CeRhSi2 (Cmcm): calculated and measured properties

### Band gap
| source | value | notes |
|---|---|---|
| r2SCAN+rVV10 | 0.00 eV | calculated |
| r²SCAN | 0.00 eV | calculated |
| lab | 0 eV | a metal, no gap |